Simulation summary

monoclinic PSrZn (space group C2/m) | r2SCAN | heat of formation -0.89 eV atom⁻¹
trigonal yttrium sulfide (Y2S3) (space group P-3m1) | optPBE-vdW | volume per atom 25.9 Å3/atom [expt.: Y2S3 (P21/m): volume 23.57 Å³/atom (293 K, diffraction)]
ZrRuNiAl (space group F-43m) | vdW-DF3-opt2 | C44 75.46 GPa | Poisson's ratio (Voigt–Reuss–Hill average) 0.387 | polycrystalline longitudinal sound velocity 5.497 km/s | transverse wave speed cT in a polycrystalline solid 2.360 km/s | θD^el 323.3 K
RbCuS (space group Cmcm) | r2SCAN+D4 | total energy with respect to the I4/mmm structure -17.83 meV/atom
LiCdP (space group P63mc) | PET-OMAD-S (machine-learned potential) | polycrystalline shear modulus in the Voigt-Reuss-Hill approximation 29.64 GPa | VRH-averaged elastic modulus E 75.69 GPa | C11 108.9 GPa | C12 48.10 GPa | C13 27.39 GPa | C33 91.48 GPa
tetragonal Al2Mn3Nb (space group P4/mmm) | rev-vdW-DF2+SOC (remark: doubtful: the result may owe much to the strain of another method's geometry) | total magnetic moment per atom 0.89 μB/atom
tetragonal HfIr2La (space group P4/mmm) | r2SCAN+SOC | density of states N(E) averaged over approximately EF ± 0.2 eV 0.774 states/eV per atom | average vF 3.376 10⁵ m/s
rhombohedral ordered SnS0.25Se0.25Te0.5 (space group R3m), +3.6% biaxial strain in the (11-20) plane | optB88-vdW (remark: doubtful: the cells may differ in a second way, such as a distortion that only some of them made, so their differences needn't come from the stated change) | theoretical direct gap Eg,dir 0.465 eV
monoclinic ordered Cd0.5Hg0.5Te0.5Se0.5 (space group Cm) | r2SCAN | mean Cd-site bond distance (CN = 4) 2.737 angstrom
trigonal CaLa (space group P-3m1) | PET-OMAD-S (machine-learned potential) | heat of formation 0.03 eV atom⁻¹
monoclinic Au3Ca2Ga (space group Cm) | PBEsol+D3(BJ) | density of states N(E) averaged over approximately EF ± 0.2 eV 0.538 states/eV per atom
tetragonal N4Sc2ZnZr (space group I-4) | r2SCAN (remark: without LO-TO splitting) | highest phonon wavenumber at q = 0 (without LO–TO splitting) 691 cm⁻¹
tetragonal Ag2GaS4Y (space group I-4), on the lattice of ScAg2GaS4 | MACE-MPA-0 (machine-learned potential) | lowest zone-centre optic mode frequency (negative when imaginary) 13.27 cm⁻¹
rock-salt indium phosphide (space group Fm-3m), -0.75% uniaxial strain along [111] | r2SCAN | volume per atom 20.7 Å3/atom [expt.: unstrained InP (F-43m): volume 25.03 Å³/atom (diffraction)]
Cu2PbSe2Te (space group Imm2) | PET-MAD-S 1.6 (machine-learned potential) | volume per atom 26.0 Å3/atom
rhombohedral ClF6Li (space group R-3) | HSE06 (remark: doubtful: it relaxed to a cell whose proportions differ from the given one's by over 8%) | electron effective mass 4.16 m₀
trigonal O6P2Ra (space group P-31m) | r2SCAN+D3(BJ) | heat of formation -2.47 eV atom⁻¹
orthorhombic ordered In0.8Ga0.2As (space group Imm2) | HSE06 | theoretical direct gap Eg,dir 0.428 eV | hole eff. mass (directional harmonic avg.) 0.071 m₀ [expt.: In0.8Ga0.2As (alloy, zinc blende, F-43m): band gap 0.51 eV (film, 300 K, photoluminescence)]
CSnV2 MAX phase | PET-OMat-S (machine-learned potential) (remark: without LO-TO splitting) | highest phonon wavenumber at q = 0 (without LO–TO splitting) 638 cm⁻¹
Al3Ga2As5 (space group R3m) | r2SCAN (remark: without LO-TO splitting) | highest phonon wavenumber at q = 0 (without LO–TO splitting) 387 cm⁻¹
tetragonal CdGeSe4Zn (space group I-4), -2.4% uniaxial strain along [100] | PBEsol | volume per atom 24.6 Å3/atom
Ba4AsI5 (space group C2/m) | PET-OMat-S (machine-learned potential) | heat of formation -1.76 eV atom⁻¹
tetragonal Pd2PtV (space group P4/mmm), -0.8% biaxial strain in the (100) plane | SevenNet-l3i5 (machine-learned potential) | lowest zone-centre optic mode frequency (negative when imaginary) 59.45 cm⁻¹
wurtzite zinc oxide (space group P63mc), -0.5% uniaxial strain along [1-100] | rigid-ion Morse (force field) (remark: without LO-TO splitting) | highest phonon wavenumber at q = 0 (without LO–TO splitting) 660 cm⁻¹ [expt.: ZnO (P63mc): highest zone-centre phonon 552 cm⁻¹ (the silent B1 mode, at 10 K, by inelastic neutron scattering, on a single crystal)]
hcp Li (space group P63/mmc) | r2SCAN | volume per atom 21.1 Å3/atom [expt.: volume 21.34 Å³/atom (78 K, diffraction)]
tetragonal AlPd3 (space group I4/mcm) | PET-OMat-S (machine-learned potential) | heat of formation -0.65 eV atom⁻¹
Ga2AlBN4 (space group P3m1) | r2SCAN+SOC | hole eff. mass (directional harmonic avg.) 0.624 m₀
tetragonal CoMg4 (space group I4/m) | SevenNet-l3i5 (machine-learned potential) | C44 26.94 GPa | Poisson's ratio (Voigt–Reuss–Hill average) 0.355 | polycrystalline longitudinal sound velocity 4.665 km/s | transverse wave speed cT in a polycrystalline solid 2.211 km/s | θD^el 277.0 K
tetragonal AgBaNaSe4V (space group I-4) | optB88-vdW (remark: doubtful: it includes the strain energy of another functional's geometry) | heat of formation -1.01 eV atom⁻¹
rhombohedral Ge2MgO5Zn2 (space group R3m) | PBEsol | electron effective mass 0.88 m₀
CsGaAsH (space group P3m1) | GW (G0W0@PBE) | theoretical direct gap Eg,dir 1.442 eV
tetragonal CNVZr (space group I41md) | SevenNet-l3i5 (machine-learned potential) (remark: without LO-TO splitting) | highest phonon wavenumber at q = 0 (without LO–TO splitting) 608 cm⁻¹